{"formula": "AgCuF₅", "sg": "C2/c, #15", "xc": "hybrid DFT (HSE06)", "calculated lowest direct bandgap [eV]": 2.21}
{"formula": "spinel cadmium gallate", "sg": "Fd3̄m, #227", "measured": "band gap 3.5 eV (powder, diffuse reflectance)", "xc": "hybrid DFT (HSE06)", "calculated lowest direct bandgap [eV]": 3.50}